Calculated properties

According to r²SCAN+D4, α-cesium antimony chloride in P321 has a ΔHf of -1.69 eV atom⁻¹.
At the rev-vdW-DF2 level, carbon in Fd-3m (remark: without LO-TO splitting) shows a maximum zone-center phonon frequency (no LO-TO splitting) of 1296 cm^-1. In experiments on it, the highest zone-centre phonon is 1332 cm⁻¹ (diamond, single crystal, T2g, Raman).
At the RPBE level, aragonite-type strontium carbonate shows a bulk modulus of 49 GPa. Experimentally, it has a bulk modulus of 58 GPa (strontianite, diamond-anvil direct volume measurement).
According to vdW-DF2, alpha-zirconium monosilicide has a ΔHf of -0.63 eV atom⁻¹. In experiments on ZrSi (Pnma), the formation enthalpy is -37 kcal/mol (FeB type, 298 K).
At the vdW-DF-cx level, UN in Fm-3m shows an atomic volume of 14.1 Å³ per atom. Measurements on it find a volume of 14.62 Å³/atom (diffraction).
According to rVV10, ZrSeS in P3m1 has a unit-cell edge length a of 3.765 Å and a unit cell dimension c of 6.014 Å.
According to r²SCAN+rVV10, tantalum in Im-3m has a cohesive energy of 8.34 eV atom⁻¹. In experiments on Ta (Im-3m), the cohesive energy is 781.6 kJ/mol (bcc (A2), enthalpy of atomisation).
According to DFT (LDA), Ba(IO3)2·H2O in C2/c has a theoretical band gap of 3.42 eV.
According to DFT-PBE, sodium lutetium sulfide in R-3m has a theoretical smallest direct band-gap energy Eg,dir of 3.24 eV.
At the r²SCAN, corrected for spin-orbit coupling level, C14 YOs2 in P63/mmc shows a ΔHf of -0.36 eV atom⁻¹. Experiment gives it a formation enthalpy of -74.4 kJ/mol, or -0.257 eV/atom (powder, direct synthesis calorimetry at 1473 K).
According to DFT-PBE, Cd4As2I3 in Pa-3 has a unit-cell edge length a of 13.293 Å. When it is measured, a = 12.993 Å (single crystal, X-ray diffraction).
At the RPBE level, RbInS2 in C2/c shows a unit-cell edge length a of 11.544 Å, a unit-cell edge length b of 11.544 Å, a unit cell dimension c of 16.250 Å and a β of 100.22 °. Experiment gives it a = 11.065, b = 11.064, c = 15.58 Å (single crystal, 153 K, single-crystal X-ray diffraction, on the paper's own axes).
At the rVV10 level, europium(II,III) sulfide in I-43d shows a unit-cell edge length a of 8.607 Å. In experiments on Eu3S4 (I-43d), a = 8.537 Å (Th3P4 type).
At the optB88-vdW level, Mn2Mo3O8 in P6_3mc shows a theoretical band gap of 0.59 eV.
At the evGW0 level, Na2In2GeS6 in Cc (geometry: r2SCAN-rVV10) shows a theoretical smallest direct band-gap energy Eg,dir of 4.31 eV. As measured, it has a band gap of 3.17 eV (powder, 298 K, UV-vis diffuse reflectance).
According to DFT-r2SCAN, spinel zinc ferrite in Fd-3m has a G_iso of 71.2 GPa, an effective isotropic Young modulus Y of 189 GPa, an isotropic Poisson ratio ν of 0.330, a second-order elastic constant C11 of 251 GPa, a second-order elastic constant C12 of 152 GPa and a second-order elastic constant C13 of 152 GPa. Experimentally, it has a shear modulus of 62.5 GPa (single crystal, Hill average of ultrasonic elastic constants of Watanabe et al.), a C11 of 250.5 GPa (ultrasonic phase comparison) and a C12 of 140.8 GPa (single crystal, ultrasonic).
At the PBEsol-1/2 level, bismuth copper oxyselenide in P4/nmm (r2SCAN-optimized structure) shows a theoretical band gap of 1.40 eV. In experiments on it, the band gap is 0.8 eV (ZrSiCuAs type, approximate).
At the DD-RSH-CAM level, rutile titanium dioxide in P4_2/mnm (r2SCAN-optimized structure) shows a theoretical smallest direct band-gap energy Eg,dir of 4.05 eV. When it is measured, the smallest direct gap is 3.2 eV (rutile).
At the DFT-PBEsol level, B1 silver bromide shows a νTO(Γ) of 86.5 cm^-1. In the lab, it shows a zone-centre TO phonon of 76 cm⁻¹ (infrared absorption).
According to SCAN, NaI in Fm-3m has a bulk modulus of 17 GPa. Experimentally, it has a bulk modulus of 14.9 GPa (ultrasonic).
According to BLYP, CdI2-type vanadium(II) chloride in P-3m1 (remark: it relaxed far from the starting structure) has a ΔHf of -1.30 eV atom⁻¹. When it is measured, the formation enthalpy is -1.59 eV/atom (CdI2 type, 298 K).
At the vdW-DF-cx level, α-MoSi2 in I4/mmm shows a bulk modulus of 214 GPa. Experiment gives it a bulk modulus of 193.5 GPa (tetragonal, sample density 6.041 g/cm3, about 97% dense).
According to DFT-PBEsol, orthorhombic antimony trisulfide has a top Γ-point phonon frequency ν_max with the long-range dipole-dipole (LO-TO) correction of 325 cm^-1.
At the RPBE level, 3R-copper gallium oxide shows a unit-cell edge length a of 3.050 Å and a unit cell dimension c of 17.469 Å. Measurements on it find a = 2.97, c = 17.17 Å (3-layer polytype, powder).